Calculations on CaPbSiO5 (space group C2/c) with hybrid DFT (HSE06) yield a calculated minimum direct band gap of 3.50 eV. Calculations on Cr2P (space group No. 11) (NM calculation) with DFT (r2SCAN) yield an E_form of -0.16 eV atom⁻¹. With DFT (r2SCAN), we obtain for VHfCsO5 (space group No. 33) an E_form of -3.01 eV atom⁻¹. Experimentally, NbRbO3 (P-1) has a volume of 17.27 Å³/atom (diffraction). With DFT-PBEsol, we obtain for cubic perovskite NbRbO3 an atomic volume of 13.1 Å^3/atom. Calculations on V3CsO8 (space group No. 11) with r2SCAN+rVV10 yield a calculated bandgap of 2.31 eV. With DFT (r2SCAN), we obtain for Pd2RhAs6 (space group No. 14) a shear modulus of 73 GPa and an elastic modulus of 184 GPa. With DFT (r2SCAN), we obtain for CuLuTeSe (space group No. 156) a mass density of 7.36 g/cc, an energy above the lowest-energy combination of other phases of 61 meV per atom and a cohesion energy of 4.41 eV atom⁻¹. With hybrid DFT (HSE06), we obtain for AlRhO3 (space group R-3) a calculated minimum direct band gap of 3.49 eV. With r2SCAN+D4, we obtain for LaHgSb (space group Cmcm) a mass density of 8.20 g/cc and an electronic DOS g(E_F) of 0.22 per eV per atom. Calculations on Al3Cd2Be12Au16Cu2Ir10 (space group No. 12) with DFT (r2SCAN) yield a calculated bandgap of 0.00 eV. Calculations on Ca15EuO32 (space group No. 38) with hybrid DFT (HSE06) yield a calculated bandgap of 2.26 eV. With DFT (r2SCAN), we obtain for the (10-11) facet of ThLi8O6 (space group No. 148) a specific surface energy of 0.84 J/m².